DFT results

compound	symmetry	case	experiment	theory	remark	result
Ag1 Cs1 F4 Rb2	#44	-	-	LDA	doubtful: the cell and its end members may not have kept one structure	ΔH_mix relative to Cs3AgF4 (Immm) and Rb3AgF4 (Immm) 14.13 meV per atom
Ir2 Mo5 Ti1	#115	-	-	rVV10	-	near-Fermi-level density of states (DOS, window half-width ≈ 0.2 eV) 1.034 states/eV per atom
NbMn4In	F-43m	-	-	MS-B86bl	-	total magnetic moment per atom 0.7 Bohr magnetons per atom
C6 Cr1 Si4 Ti1	#25	-	-	HSE06	-	total magnetic moment per atom 0.2 Bohr magnetons per atom
La1 Lu1 O6 Sc2	#156	-	-	r²SCAN	-	E_form -3.7 eV per atom
In1 Ti2 W1	#123	+1% uniaxial strain along [110]	-	PBEsol+DMFT	-	largest lasting magnetic moment of any d shell in the paramagnetic regime 0.060 μ_B; max. d-shell μ_inst 1.613 μ_B; quasiparticle mass renormalization 1.115
MgAl2O4 spinel	-	-	-	HSE12s	-	calculated direct band gap 7.607 eV
VPt	P4/mmm	-	volume = 14.08 Å³/atom (diffraction)	vdW-DF3-opt1	-	V/N 14 Å³ per atom
Au2 Cd1 Si1 Te4	#121	-	-	LDA	-	V/N 30 Å³ per atom
Mo3 Sn1	#123	-	-	AM05	without LO-TO splitting	top zone-centre optical mode 257 cm^-1
Hf1 S5 Se1 Ti1 Zr1	#8	-	-	OFR2	-	hole effective mass (harmonic mean over directions) 0.312 m₀
Ba2 Br6 Rb1 Tl1	#146	-	-	SOGGA11-X	-	calculated direct band gap 6.617 eV
Al3 Rh1 Ru3 Ti1	#38	-	-	r²SCAN	-	near-Fermi-level density of states (DOS, window half-width ≈ 0.2 eV) 0.442 states/eV per atom
Mg2 Pd3 Sb1	#164	+1.2% biaxial strain in the (0001) plane	-	HSE06	without LO-TO splitting	top zone-centre optical mode 257 cm^-1
Ir1 Mo1 Pt1 W1	#47	-	-	PBEsol+DMFT	-	largest lasting magnetic moment of any d shell in the paramagnetic regime 0.137 μ_B; max. d-shell μ_inst 1.743 μ_B; quasiparticle mass renormalization 1.071
H1 I2 Rb1	#140	-	-	GGA-PBEsol	doubtful	me* 0.29 m₀
C1 Sn1 Ti2	#160	-	C1 Sn1 Ti2 (211 MAX phase, P63/mmc): density = 6.36 g/cm³ (theoretical density from lattice parameters)	r²SCAN	-	crystal density 6.304 g cm⁻³; average nearest-neighbor distance 2.339 Å; lattice parameter along the a axis 3.150 Å; c-axis length 20.83 Å; mean bond length between the Sn site and its 13 nearest neighbours 3.096 Å
Au1 Co2 Cu1	#123	-	-	GGA-PBEsol	-	elastic stiffness constant C12 179.9 GPa; elastic stiffness constant C13 160.7 GPa; elastic stiffness constant C33 250.3 GPa; elastic stiffness constant C44 112.3 GPa; maximum atom-resolved spin moment 1.734 μ_B; ν (Hill average) 0.335
C4 Cr1 Si2 W1	#156	on the lattice of WMoSi2C4	-	HISS	-	total magnetic moment per atom 0.3 Bohr magnetons per atom
Co2 Cs1 P2	#139	+1.6% uniaxial strain along [001], other dimensions held	-	GAM	-	near-Fermi-level density of states (DOS, window half-width ≈ 0.2 eV) 0.652 states/eV per atom; ΔE vs. the undeformed cell 0.986 meV per atom; uniaxial stress (tension positive) 1.148 GPa
In2Ga2PAs3	P3m1	at 2 GPa	-	GGA-PBEsol	-	lowest Γ-point phonon frequency excluding acoustic modes (imaginary reported as negative) 36.13 cm^-1
Co1 Zn2	#164	-	-	HSE06	-	calculated E_gap 0.0 eV
3R-LaCuO2	-	-2.4% biaxial strain in the (0001) plane	-	r²SCAN	-	ΔE vs. the undeformed cell 11.49 meV per atom; mean biaxial stress (tension positive) -4.337 GPa
CdI2-type SnSe2	-	+4.5% uniaxial strain along [11-20], other dimensions held	-	rVV10	without LO-TO splitting	top zone-centre optical mode 211 cm^-1
Zr4P2Se3S	Pm	-2.25% uniaxial strain along [100], other dimensions held	-	HSE06+D3(BJ)	doubtful	near-Fermi-level density of states (DOS, window half-width ≈ 0.2 eV) 0.258 states/eV per atom
Ca2MgNP	P4/mmm	-	-	LDA	-	E_form -1.1 eV per atom
La6AsP3Se2	C2	-	-	r²SCAN	-	calculated E_gap 0.0 eV
Ba2 O6 Sn1 Ta1	#123	-	-	GGA-PBEsol	-	B0 131 GPa
Ga1 Sn1	#187	-	-	PET-OMAD-S (machine-learned potential)	-	V/N 23 Å³ per atom
Cu4 Mg1 Ti1	#216	-	-	r2SCAN-L	doubtful: it includes the strain energy of another functional's geometry	E_form -0.1 eV per atom
Au2 Ba1 Ga1 Mg1	#119	-	-	PET-OMat-S (machine-learned potential)	-	E_form -0.6 eV per atom
B2 CoFe	Pm-3m	-	ordered moment = 2.9 μB (for Fe, ordered alloy, neutron diffraction and magnetometer)	TM	-	near-Fermi-level density of states (DOS, window half-width ≈ 0.2 eV) 0.659 states/eV per atom; average Fermi velocity 4.289 10⁵ m/s; spin polarization around the Fermi energy -55.48 %; maximum atom-resolved spin moment 2.789 μ_B